When L12 FeNi3 is calculated with r²SCAN+D3, the unit-cell edge length a is 3.497 Å. As measured, it has a = 3.545 Å (AuCu3 I type (L1_2)). We ran PBE on wittichenite BiCu3S3 and found that its ΔEf is -0.21 eV/atom. In the lab, it shows a formation enthalpy of -209.9 kJ/mol, or -0.3108 eV/atom (powder, 298 K, EMF with solid electrolyte). When LuMnO3 in P63cm is calculated with PBE+U, the volume is 12.4 A^3/atom. In the lab, it shows a volume of 11.98 Å³/atom (diffraction). We ran MS2 on orthorhombic KFeO2 in Pbca and found that its ΔEf is -1.58 eV/atom. Measurements on it find a formation enthalpy of -691 kJ/mol, or -1.79 eV/atom (298 K, thermochemical tables). We ran optB88-vdW on dimorphite (As4S3) in Pnma and found that its B0 is 11 GPa. In the lab, As4S3 (Pnma) shows a bulk modulus of 17 GPa (β, 298 K, isothermal). We ran r²SCAN+D3 on orthorhombic Mg10Si3O14(OH)4 in Pnn2 and found that its c33 is 300 GPa, its c44 is 96.6 GPa and its c66 is 96.7 GPa. When cubic MnIrSn in F-43m is calculated with r²SCAN0 (remark: in its own antiferromagnetic order), the magnetic moment per atom is 0.00 Bohr magnetons per atom. We ran HLE17 on inverse spinel CoGa2O4 in Imma (structure optimized with r2SCAN+U) and found that its theoretical bandgap energy is 1.66 eV. Measurements on CoGa2O4 (spinel, Fd-3m) find an optical gap of 3.55 eV (single crystal, ellipsometry). We ran r²SCAN0 on orthorhombic Sr4V2O4(Se2O5)(SeO3)4 in Fdd2 and found that its ΔEf is -1.91 eV/atom. We ran vdW-DF2 on cubic Yb2CdS4 in Fd-3m and found that its theoretical bandgap energy is 0.00 eV. Experiment gives it an optical gap of 2.5 eV (spinel, approximate, optical absorption). We ran RPBE on A15 Cr3Ga and found that its volume is 12.4 A^3/atom. When it is measured, the volume is 12.58 Å³/atom (diffraction). We ran r²SCANh on monoclinic CuHg(SeO3)2 in P21/c and found that its spin moment per Cu atom is 0.73 Bohr magnetons.